First-principles data

HSE06 predicts that the (010) facet of Mn2ZrWO8 (space group Cmmm) (7.0 Å film) (remark: not the ground state) has a largest local spin magnetic moment μ_spin of 3.508 Bohr magnetons.

PBEsol gives ferric arsenate (space group P-1) a largest local spin magnetic moment μ_spin of 3.727 Bohr magnetons. Measurements on FeAsO4 (P21/c) find an ordered moment of 4.01 μB (for Fe, 4.2 K, time-of-flight neutron powder diffraction).

MGGAC gives the (101) facet of PrZnSbO (space group P4/nmm) (3.7 Å film) a largest local spin magnetic moment μ_spin of 1.933 Bohr magnetons.

HSE06 gives the (100) facet of Ba2CrO3F (space group P4/nmm) (5.9 Å film) a largest local spin magnetic moment μ_spin of 2.510 Bohr magnetons.

HSE06 predicts that a freestanding sheet of FeMoO4Cl (space group P4/nmm) (2 layers) (remark: not the ground state) has a largest local spin magnetic moment μ_spin of 4.163 Bohr magnetons.

HISS predicts that ScMnRh6 (space group Pmmm) has a largest local spin magnetic moment μ_spin of 4.364 Bohr magnetons.

r2SCAN predicts that the (110) surface of Cs2RbFeF6 (space group Fm-3m) (13.0 Å film) has a largest local spin magnetic moment μ_spin of 4.173 Bohr magnetons.

r2SCAN predicts that the (110) facet of K2NaCrF6 (space group Fm-3m) (11.7 Å film) has a largest local spin magnetic moment μ_spin of 2.540 Bohr magnetons.

r2SCAN+rVV10 predicts that cesium tetrachloroferrate(III) (space group Pnma) has a largest local spin magnetic moment μ_spin of 3.885 Bohr magnetons.

r2SCAN predicts that a Mo substitutional on Nb (Mo_Nb) in bismuth niobate (space group C2/c) (1 in 4) (remark: doubtful: differences from other cells or methods may come from unequal k-meshes, smearings or other settings) has a largest local spin magnetic moment μ_spin of 0.544 Bohr magnetons.

TASK gives Ca2MnSbO6 (space group C2/m) (remark: not the ground state) a largest local spin magnetic moment μ_spin of 3.843 Bohr magnetons.

HSE06+D3(BJ) predicts that the neutral Pt vacancy (V_Pt) (next to 3 Se and 3 Te) in TiPt2Se3Te3 (space group P3m1) (36-atom cell) (remark: doubtful) has a largest local spin magnetic moment μ_spin of 0.861 Bohr magnetons.